Simulation summary

crystal, symmetry, system, experiment, theory, result
Y2SeO6, I-42m, on the lattice of Y2SO6, -, revTPSS, effective mass of electrons 0.70 m₀
Fe1 Pd3, "I4/mmm, tetragonal", -, "Fe1 Pd3 (atomically ordered cubic (Cu3Au type), Pm-3m): bulk modulus 183 GPa (high-pressure powder neutron diffraction)", EAM (force field), K_0 198 GPa